Simulation summary

HSE06 hybrid DFT predicts that a (11$\bar{2}$0)-oriented surface of epsilon-Fe2N-type W$_2$C (10.4 Å thick) has a calculated electronic band gap of 0.0 eV. Measurements on bulk W2C (hexagonal) find a band gap of 0 eV (a metal, no gap). r2SCAN meta-GGA predicts that a (110)-oriented surface of AlSc$_2$Y$_2$N$_5$ in C2/m (12.1 Å thick) has a calculated electronic band gap of 1.0 eV. DFT (PBEsol) gives InPtPdCa$_2$ in C2 a calculated electronic band gap of 0.0 eV. HSE06 hybrid DFT predicts that a (101)-oriented surface of Bi$_3$Pd$_4$ in I4/mmm (3.5 Å thick) has a calculated electronic band gap of 0.0 eV. DFT-LDA gives a sheet of Ga2SnI6 in R3 (4 layers) a calculated electronic band gap of 1.9 eV. HSE06 hybrid DFT gives the (11-20) surface of Ga4AlPSb4 in R3m (6.4 Å film) a calculated electronic band gap of 0.7 eV. optB88-vdW gives a (100)-oriented surface of ordered In$_{0.5}$Al$_{0.5}$S in C2 (10.0 Å thick) a calculated electronic band gap of 1.5 eV. HISS predicts that the (101) surface of Ta2Rh2In in I4/mmm (9.3 Å film) has a calculated electronic band gap of 0.0 eV. HISS gives GaS in Cm a calculated electronic band gap of 2.6 eV. Experiment gives GaS (phase not stated) a band gap of 2.5 eV (indirect, bulk). HSEsol gives a 2D sheet of Sn$_3$O$_4$ in P2$_1$/c (1-layer slab) a calculated electronic band gap of 3.7 eV. In experiments on Sn3O4 (P21/c), the band gap is 2.46 eV (powder, nanostructure, UV-vis diffuse reflectance). DFT (PBEsol) predicts that the (100) surface of SrGeOSe2 in P212121 (4.6 Å film) has a calculated electronic band gap of 2.3 eV. When bulk SrGeOSe2 (P212121) is measured, the band gap is 3.16 eV (UV-vis diffuse reflectance). DFT (PBEsol) gives the (010) surface of Hf2TiMoN2 in Amm2 (14.9 Å film) a calculated electronic band gap of 0.0 eV. HSE06 hybrid DFT predicts that a (010)-oriented surface of Sn$_2$Au$_3$Pd$_4$ in C2/m (6.2 Å thick) has a calculated electronic band gap of 0.0 eV. GW (G0W0@PBE) predicts that Ru$_4$SbAs$_3$S$_4$ in P1 has a calculated electronic band gap of 1.4 eV. DFT (PBEsol) predicts that NbBiO$_4$ in C2/c has a calculated electronic band gap of 2.5 eV. In experiments on NbBiO4 (phase not stated), the band gap is 3.5 eV. HSE06 hybrid DFT gives a (010)-oriented surface of Ti$_5$NbC$_6$ in C2/m (4.6 Å thick) a calculated electronic band gap of 0.0 eV. HISS+SOC predicts that a (11$\bar{2}$0)-oriented surface of Zn$_2$Ba$_2$O$_2$SeTe in P3m1 (6.3 Å thick) has a calculated electronic band gap of 3.2 eV. HSE06 hybrid DFT predicts that LaK$_2$O$_6$At in Fm$\bar{3}$m has a calculated electronic band gap of 2.7 eV. HSE06 hybrid DFT gives a (11$\bar{2}$0)-oriented surface of Ga$_2$Ni$_3$Mn in P$\bar{3}$m1 (8.1 Å thick) a calculated electronic band gap of 0.0 eV. optB88-vdW predicts that a (010)-oriented surface of Ga$_3$PAs$_2$ in Cmc2$_1$ (10.2 Å thick) has a calculated electronic band gap of 1.1 eV. DFT (PBEsol) predicts that a (110)-oriented surface of VAlO$_4$ in Cmcm (4.5 Å thick) has a calculated electronic band gap of 2.0 eV. r²SCAN+D3(BJ) predicts that a (110)-oriented surface of ZnRhSb in F$\bar{4}$3m (8.6 Å thick) has a calculated electronic band gap of 0.0 eV. HSE06 hybrid DFT gives a (100)-oriented surface of MoKPO$_5$Cl in P4/nmm (12.9 Å thick) a calculated electronic band gap of 2.7 eV. vdW-DF3-opt2 predicts that Ca$_5$N$_2$SeS in Cm has a calculated electronic band gap of 1.3 eV.